DFT results

When K3NaSn3Se8 (P4/nbm) is calculated with BLYP, the heat of formation is -0.80 eV/atom. We ran PBE0 on β-gallium monosulfide and found that its electronic part of the relative permittivity (εel) is 4.89. Experiment gives it an electronic permittivity of 6.7 (hexagonal, in the basal plane). We ran DD-RSH-CAM with spin-orbit coupling on Li2In2SiSe6 (Cc) (on the r2SCAN+rVV10 structure) and found that its theoretical Eg is 2.95 eV. When it is measured, the band gap is 2.54 eV (powder). We ran revPBE+D3 on L21 Co2VGa and found that its cell volume per atom is 11.4 Å³/atom. In experiments on Co2VGa (Fm-3m), the volume is 12.08 Å³/atom (diffraction). We ran PBE0 on skutterudite iridium triarsenide and found that its theoretical Eg is 1.36 eV. When ErPdBi (F-43m) is calculated with r2SCAN meta-GGA, the cell parameter a is 6.634 Å. In experiments on ErPdBi (F-43m), a = 6.595 Å (300 K, powder X-ray diffraction). We ran revPBE on periclase (magnesium monoxide) and found that its cell parameter a is 4.289 Å. In the lab, it shows a = 4.2 Å (periclase, fully sintered). We ran r2SCAN meta-GGA on trirutile nickel tantalate and found that its magnetization M is 0.22 μB per atom. We ran vdW-DF2 on AuCu3-type YPt3 and found that its cell parameter a is 4.263 Å. In the lab, it shows a = 4.075 Å (ordered Cu3Au type). We ran r2SCAN meta-GGA on In6S7 (hexaindium heptasulfide) (P2_1/m) and found that its energy required to separate the solid into free neutral atoms is 3.40 eV/atom. When CsCu2I3 (Cmcm) is calculated with SCAN, the cell parameter a is 10.097 Å, the length of lattice vector b is 13.329 Å and the c-axis lattice parameter is 6.251 Å. In experiments on it, a = 10.548, b = 13.172, c = 6.097 Å (diffraction, on the paper's own axes). We ran HSEsol on CuB2O4 (copper(II) metaborate) (I-42d) and found that its spin magnetic moment μS on the copper atom is 0.76 μ_B. When CsSbS2 (P2_1/c) is calculated with vdW-DF-cx, the cell volume per atom is 31.5 Å³/atom. When it is measured, the volume is 32.64 Å³/atom (diffraction). We ran MS2 on CdI2-type cobaltous bromide and found that its cell parameter a is 3.747 Å and its c-axis lattice parameter is 6.476 Å. Experiment gives CoBr2 (P-3m1) a = 3.728 Å (CdI2 type). We ran r2SCAN0 on yttrium monoaluminate perovskite and found that its cell volume per atom is 10.0 Å³/atom. Experimentally, YAlO3 (P63/mmc) has a volume of 12.34 Å³/atom (diffraction). When defect chalcopyrite HgIn2Te4 (I-4) (geometry optimized at the r²SCAN+rVV10 level) is calculated with QSGW, the theoretical Eg is 1.64 eV. When it is measured, the band gap is 0.86 eV (defect chalcopyrite, 298 K, structure assignment uncertain).